First-principles data

At the r2SCAN, from the optical spectrum level, orthorhombic NaHg (space group #65) shows a free-carrier plasma energy of 6.51 eV.
According to rev-vdW-DF2, monoclinic NaSbS₂ has a ρ_calc of 3.65 g/cm³ and an energy above the lowest-energy combination of other phases of -59 meV per atom. In experiments on NaSbS2 (β, NaCl type, high-temperature modification, Fm-3m), the density is 3.54 g/cm³ (directly measured, not X-ray density).
According to PBEsol, orthorhombic NaIrO₃ (space group #63) has a volume of 11.2 Å^3/atom.
At the isotropic Eliashberg theory in PBEsol level, PaTaC2 (space group R-3m) shows a Tc (isotropic Migdal–Eliashberg) of 0.0 K.
At the DD-RSH-CAM with spin-orbit coupling level, monoclinic KSn₂Se₄ (space group #8) shows a calculated band gap of 2.53 eV.
According to r2SCAN, of the electrons alone, at long wavelengths, tetragonal perovskite BaZrS₃ has a refractive index anisotropy (Δn) of 0.010 and a n of 2.897.
At the HSE06 level, cubic Ca₃SnSe₄ (space group #221) shows a calculated band gap of 0.32 eV.
According to r2SCAN, cubic LiMgSb (space group #216) has a volume of 21.2 Å^3/atom.
According to r2SCAN, orthorhombic Rh₄As (space group #65) has a width of the energy window where the principal components of Re ε differ in sign of 0.00 eV, a chroma C* of 1, a L* value of 84, an a* (+ red, − green) of -1, a colour coordinate b* of 0.00 and a smallest principal plasma frequency ħω_p of 3.56 eV.
According to r2SCAN+rVV10, hexagonal Rb₂Mo₃As₃ (space group #187) has a majority-minus-minority spin polarisation of the current of 0.0 %, a Fermi velocity of 2.77 10⁵ m/s, a minimum directional plasma frequency of 0.66 eV, a bulk resistivity times mean free path, ρ0λ of 63.9 10⁻¹⁶ Ω m², a minimum ρλ over the transport axes of 27.2 10⁻¹⁶ Ω m² and a ρλ along the worst axis of 195.1 10⁻¹⁶ Ω m².
At the r2SCAN+rVV10 level, rhombohedral RaPbHf₂S₆ (space group #146) shows a ΔHf of -1.71 eV per atom.
According to r2SCAN, perovskite YScO₃ has a static εr of 26.1. In experiments on YScO3 (amorphous), the static permittivity is 17 (film).
At the r2SCAN level, NaLiAgSn (space group F-43m) shows a ΔHf of -0.21 eV per atom.
According to r2SCAN, rhombohedral Ba₂Pb(PO₄)₂ (space group #166) has a ΔHf of -2.78 eV per atom.
According to isotropic Eliashberg theory in PBEsol, La2YTh (space group P4/mmm) has a Tc (isotropic Migdal–Eliashberg) of 7.2 K.
According to r2SCAN+rVV10, orthorhombic CsNiTlAs₂ (space group #63) has a ΔHf of -0.35 eV per atom.
At the isotropic Eliashberg theory in PBEsol level, tetragonal ThGeSe (space group #139) shows a Tc (isotropic Migdal–Eliashberg) of 0.1 K.
At the r2SCAN+rVV10 level, orthorhombic Hg₂TeO₃ (space group #28) shows a volume of 19.4 Å^3/atom. Experiment gives it a volume of 19.69 Å³/atom (diffraction).
At the r2SCAN level, hexagonal Ba₂CuSbF₂ (space group #194) shows a calculated band gap of 0.61 eV.
According to r2SCAN+rVV10, monoclinic Nb₂O₃Br₄ (space group #5) has a volume of 24.0 Å^3/atom.
At the r2SCAN level, monoclinic Hg₂MoO₄ (space group #15) shows a volume of 20.0 Å^3/atom.
According to r2SCAN, from the optical spectrum, ZrPt2Zn (space group Fm-3m) has a free-carrier plasma energy of 6.20 eV.
According to r2SCAN, cubic Li₁₇Sr₆Si₇ (space group #225) has a ρ_calc of 2.18 g/cm³, an energy above the lowest-energy combination of other phases of 34 meV per atom, a cohesive energy of 2.63 eV per atom and an electronic DOS g(EF) of 0.28 per eV per atom.
According to r2SCAN+rVV10, tetragonal Na₄Tl₁₅Te₂₀ (space group #75) has a magnetic moment of 0.00 μB per atom.